crystal	symmetry	system	method	remark	result	observed
rhombohedral BiFeO3	R3c	at 2.5 GPa	r²SCAN	without LO-TO splitting	top zone-centre optical mode 642 cm^-1	BiFeO3 (rhombohedral R3c) at ambient pressure: highest zone-centre phonon = 525 cm⁻¹ (bulk sample, E mode, Raman spectroscopy)
LiNbO3-type zinc metagermanate	R3c, no. 161	-	rigid-ion Morse (force field)	-	V/N 9.4 Å^3/atom	-
copper(II) diselenite (CuSe₂O₅)	C2/c, no. 15	+1.5% equibiaxial strain in (010)	PBE0	not the ground state	computed band gap 3.82 eV	-
wurtzite InN	P63mc	-	HSE06	-	computed band gap 0.57 eV	band gap = 0.7 eV (300 K, direct)
rutile titanium(IV) oxide	P4₂/mnm, no. 136	+1% uniaxial strain parallel to [001]	GFN1-xTB (tight binding)	without LO-TO splitting	top zone-centre optical mode 669 cm^-1	unstrained TiO2 (rutile, P42/mnm): highest zone-centre phonon = 826 cm⁻¹ (Raman-active B2g mode)
Ga₆Al₂NP₇	Pm, no. 6	-	PBE	-	formation enthalpy -0.41 eV/atom	-
HfZrTi₂O₈	C222, no. 21	+0.75% equibiaxial strain in (001)	PET-OMat-S (machine-learned potential)	-	E(ε) − E(0) 0.911 meV atom⁻¹; mean in-plane normal stress in the tension-positive convention 1.473 GPa	-
L12 Pd₃Au	-	-	LDA	without LO-TO splitting	top zone-centre optical mode 221 cm^-1	-
hcp rhenium	P6₃/mmc, no. 194	+2% equibiaxial strain in (112̄0)	PBE	-	V/N 15.3 Å^3/atom	unstrained Re (P63/mmc): volume = 14.71 Å³/atom (diffraction)
α-quartz SiO2	P3221	-	r²SCAN	doubtful: it includes the strain energy of another functional's geometry	energy per atom referenced to the Cmcm structure -25.61 meV atom⁻¹	-
YSc₂In₂N₅	R3̄m, no. 166	+1% uniaxial strain parallel to [11̄00]	PBEsol	-	V/N 12.4 Å^3/atom	-
TiNb	Pmm2, no. 25	-	PET-MAD-S 1.6 (machine-learned potential)	-	V/N 17.7 Å^3/atom	-